DFT results

cubic PbZrO3 (Pm-3m)
functional: DFT (PBE)
volume: 14.6 Å³/atom
observed: PbZrO3 (Pbam): volume 14.27 Å³/atom (100 K, diffraction)

CoPd (P-6m2), +1.5% uniaxial strain along [0001], other dimensions held
functional: DFT (PBE)
total magnetic moment per atom: 1.15 μB/atom
observed: unstrained CoPd (Fm-3m): saturation moment per atom 1.16 μB (extrapolated to 0 K and infinite field, magnetic induction)

tetragonal Pd$_2$BaPSb (P4mm, no. 99)
functional: MACE-MPA-0 (machine-learned potential)
E$_f$: -0.76 eV/atom

Na2HgI4 (I-4), +2% biaxial strain in the (001) plane
functional: DFT (PBEsol)
harmonic average of the effective mass of holes over crystal directions: 0.890 m_0
energy relative to the unstrained structure: 0.609 meV per atom
average in-plane stress (tensile positive): 0.101 GPa

hexagonal AlB$_5$N$_6$ (P-62m, no. 189), +4.5% biaxial strain in the (0001) plane
functional: PBE+D3(BJ)
a-axis lattice constant: 4.732 Å
unit cell dimension c: 6.351 Å
calculated density: 2.225 g/cm³
mean nearest-neighbour distance: 1.552 Å
shortest B–X distance (X in the first shell): 1.474 Å
largest B–ligand distance in the first coordination shell: 1.592 Å

WS$_2$, 2D form, +2.4% biaxial strain in its plane
functional: GFN1-xTB (tight binding)
energy relative to the unstrained structure: 14.25 meV per atom
average in-plane stress (tensile positive): 3.058 N/m

tetragonal Al$_4$CuRu (P4/mmm, no. 123)
functional: WC
N(E) within ~0.2 eV of E$_F$: 0.347 states/eV per atom

tetragonal VO$_2$ (I4$_1$/amd, no. 141)
functional: PET-OMat-S (machine-learned potential)
volume: 11.4 Å³/atom
observed: VO2 (P21/c): volume 9.79 Å³/atom (diffraction)

beta-SiC, +3% uniaxial strain along [110]
functional: r2SCAN meta-GGA
volume: 10.6 Å³/atom
observed: unstrained SiC (F-43m): volume 10.35 Å³/atom (diffraction)

tetragonal ZrTiSr$_2$O$_6$ (P4/mmm, no. 123), on the lattice of Ca2TiZrO6
functional: r²SCAN+rVV10
remark: doubtful
harmonic average of the effective mass of holes over crystal directions: 1.281 m_0

CuZn2Te3 (P3m1), at 2 GPa
functional: DFT (PBE)
volume: 27.0 Å³/atom

In4S5Se (C2), +1% uniaxial strain along [100]
functional: PET-OMAD-S (machine-learned potential)
remark: without LO-TO splitting
maximum zone-center phonon frequency (no LO-TO splitting): 325 cm^-1

rhombohedral HgPbTe$_2$ (R-3m, no. 166), at 4 GPa
functional: r2SCAN meta-GGA
computed band-gap energy: 0.00 eV

Rb4SnO4 (P-1), +1% uniaxial strain along [100]
functional: DFT (PBE)
largest Rb–ligand distance in the first coordination shell: 3.251 Å
mean lateral strain ε$_{lat}$: -0.297 %

PtCu5Al2 (R-3m), at 4 GPa
functional: DFT (PBE)
computed band-gap energy: 0.00 eV

orthorhombic Pd$_4$GeSi (Pmmn, no. 59)
functional: r2SCAN meta-GGA
a-axis lattice constant: 4.341 Å
length of lattice vector b: 5.620 Å
unit cell dimension c: 7.165 Å
calculated density: 10.00 g/cm³
mean nearest-neighbour distance: 2.487 Å
shortest Pd–X distance (X in the first shell): 2.391 Å